First-principles data

crystal, symmetry, system, functional, work function φ [eV], observed
AuS (gold monosulfide), -, "thin (10-10)-oriented layer, roughly 10 angstroms thick", r²SCAN, 5.78, -
1T-tantalum disulphide, -, "two-dimensional crystal, 2 layers thick", r2SCAN+D3(BJ), 5.14, TaS2 (P-3m1): work function = 5.2 eV
orthorhombic copper germanium selenide, -, "(010) face, 17.8 Å thick layer", r²SCAN, 4.95, -
Cu3Ni, "Pm-3m, no. 221", "(111) face, 8.2 Å thick layer", PBEsol, 4.97, -